DFT results

LDA predicts that the (100) surface of Ti2CSi (space group Imm2) (4.4 Å film) has a density of states within about 0.2 eV of the Fermi level of 0.924 states/eV per atom. PBE+D3(BJ) gives a free-standing 2D crystal of ordered SnS₁.₅Se₀.₅ (space group Pm) (1-layer slab) (remark: doubtful) an electron affinity of 5.33 eV. HSE06 predicts that Ge₂SiN₄ (space group Pm) has a computed widest gap near the Fermi level of 4.213 eV and a computed gap between filled and empty levels of 4.213 eV. PET-MAD-S 1.6 (machine-learned potential) predicts that MoTaN (100) (space group P4/nmm) (6.1 Å thick) has a surface energy of 3.34 J/m2. PBE+D3(BJ) predicts that a free-standing 2D crystal of ordered BiSbSe₁.₅Te₁.₅ (space group C2/m) (1-layer slab) has a formation energy of -0.17 eV/atom. LDA gives the P_In defect in GaInO₃ (space group R3c) (on 1 of 8 sublattice sites) a substitution energy of 2.22 eV. PBE+D3(BJ) predicts that a free-standing 2D crystal of ordered In₀.₅Ga₀.₅Se (space group C2/m) (number of layers: 2) has a cleavage energy of 0.45 J/m2. PBE gives Al substituting for In in Fe3InC (space group Pm-3m) (25% Al) a density of states within about 0.4 eV of the Fermi level of 0.938 states/eV per atom, a spin polarisation near the Fermi level of -32.51 %, a net spin moment of the cell of 14.27 μB and a largest spin moment on one atom of 1.194 μB. MACE-MPA-0 (machine-learned potential) gives Si5C (space group Imm2) (remark: doubtful: it relaxed to a cell whose proportions differ from the given one's by over 8%) a formation energy of 0.17 eV/atom. PBE+D3(BJ) gives a sheet of GaSe (space group P-6m2) (1 layer) a computed band gap of 2.03 eV. In experiments on GaSe (trilayer, P-6m2), the band gap is 2.3 eV (few layers, film, 3 layers, scanning tunnelling spectroscopy). MACE-MPA-0 (machine-learned potential) gives the neutral Fe_Pt defect in fct iron platinum (Pt-rich case, periodic cell with 32 atoms) a formation energy of 1.13 eV. PBEsol predicts that the Ge_Si defect in silica (space group I4₁/amd) (on 1 of 10 sublattice sites) has a lattice constant a of 3.539 Å, a lattice constant c of 8.562 Å, a mean distance from the doped site to its 6 nearest neighbours of 1.867 Å and a change in volume per atom of 2.047 %. r2SCAN predicts that Ag₃Pd (11-20) (space group P-6m2) (4.2 Å thick) has a work function of 4.31 eV. MACE-MPA-0 (machine-learned potential) gives the neutral Ge_Sn defect in ordered Sn₀.₅Ge₀.₅O₂ (space group Cmmm) (24-atom supercell, referenced to the pure elements) a formation energy of 0.25 eV. PBE+D3 predicts that a neutral Al interstitial in In4AlAs2Sb3 (space group Cm) (30-atom cell, from the pure elements) (remark: doubtful: it includes the strain energy of another functional's geometry) has a formation energy of 1.73 eV. PBE predicts that ordered Ga₀.₅Al₀.₅Sb (11-20) (space group P3m1) (11.0 Å thick) has a surface energy of 0.44 J/m2.